DFT results

Zr3CoZn [P4mm] (no spin) was studied in r2SCAN, where its enthalpy of formation equals -0.18 eV/atom.
A (104) slab of ordered AuGa1.5Al0.5 [P4/mmm] was studied in r2SCAN, where its work function equals 4.37 eV.
A (0001) slab of Ni2SbTe [P-6m2] (spin-unpolarized) was studied in r2SCAN, where its surface energy σ equals 0.68 J m⁻².
Zr4RhSi4 [C2/m] was studied in r2SCAN, where its enthalpy of formation equals -1.04 eV/atom.
La7B [P63/mmc] was studied in r2SCAN, where its mean atomic volume equals 35.7 A^3/atom.
Within r²SCAN+D4, GeSb2Po2Se2 [R-3m] is found to have a mean atomic volume of 29.4 A^3/atom.
SrFeN [Cmcm] was studied in r2SCAN, where its shear modulus equals 24 GPa and its elastic modulus equals 64 GPa.
Experimentally, AlPO4 (P3121) has a volume of 12.86 Å³/atom (diffraction). aluminium phosphate [P1] was studied in r2SCAN, where its mean atomic volume equals 13.1 A^3/atom.
Within r²SCAN with independent particles and HSE06's gap, at long wavelengths, BeB2O4 [Pc] (gap: HSE06, wavelength: 589, thickness: 500) is found to have a zero-frequency IPA refractive index n(0) of 1.68 and a long-wavelength birefringence in the independent-particle approximation of 0.005.
BiInSe2 [R-3m] was studied in a learned potential, on a structure that the potential relaxed and DFT didn't, where its volume after relaxation with a machine-learning interatomic potential instead of DFT equals 27.30 A^3/atom, its ΔEf with both energy and relaxation from an ML potential instead of DFT equals -0.372 eV/atom and its energy relative to competing phases from a machine-learning potential, on a geometry optimized with the potential but not with DFT equals 125 meV/atom.
Ca8La12Fe8AgC12Sb7 [Fm-3m] was studied in r2SCAN, where its density ρ equals 5.63 g/cm3, its formation energy with respect to competing phases equals 78 meV/atom, its cohesive energy per atom equals 4.99 eV/atom and its total DOS at the Fermi energy equals 0.24 per eV per atom.
Within r²SCAN+rVV10, InVTe3 [Pnma] is found to have an enthalpy of formation of -0.47 eV/atom.